Formula & Symmetry & System & Theory & Remark & Result & experiment \\
\hline
WFe3Si2 & #123 & +0.75% uniaxial deformation along [100] & mTASK & - & DOS within ~0.2 eV of E_F 0.364 states/eV per atom & - \\
Sr3Fe2O5 & #71 & under 4 GPa & LDA+U & - & DOS within ~0.2 eV of E_F 0.090 states/eV per atom; spin polarization P close to the Fermi level 56.80 %; maximum local spin moment 3.659 Bohr magnetons & Sr3Fe2O5 (Immm) at ambient pressure: ordered moment 2.76 μB (for Fe, 1.4 K, neutron powder diffraction) \\
Hf2Si & #140 & +2.4% isotropic strain within the (001) plane & DFT-LDA & doubtful & DOS within ~0.2 eV of E_F 0.382 states/eV per atom & - \\
NbAuAl & P63/mmc & - & GGA-PBEsol & - & DOS within ~0.2 eV of E_F 0.667 states/eV per atom; Voigt–Reuss–Hill shear modulus 77.10 GPa; Hill-averaged Young's modulus 201.3 GPa; elastic constant C11 290.0 GPa; elastic constant C12 143.2 GPa; elastic constant C13 114.4 GPa & - \\
V2Ta3 & R-3m & - & r2SCAN+D3(BJ)-ATM & - & DOS within ~0.2 eV of E_F 1.446 states/eV per atom & - \\
SrAgGaN & #129 & - & SCAN & - & DOS within ~0.2 eV of E_F 0.250 states/eV per atom & - \\
Ni3Co2Cu & P-3m1 & - & r2SCAN+rVV10 & - & DOS within ~0.2 eV of E_F 0.995 states/eV per atom; spin polarization P close to the Fermi level -68.84 %; maximum local spin moment 2.091 Bohr magnetons & - \\
HfNb3 & Fm-3m & - & vdW-DF-cx & - & DOS within ~0.2 eV of E_F 1.625 states/eV per atom; ⟨v_F⟩ 4.600 10⁵ m/s & - \\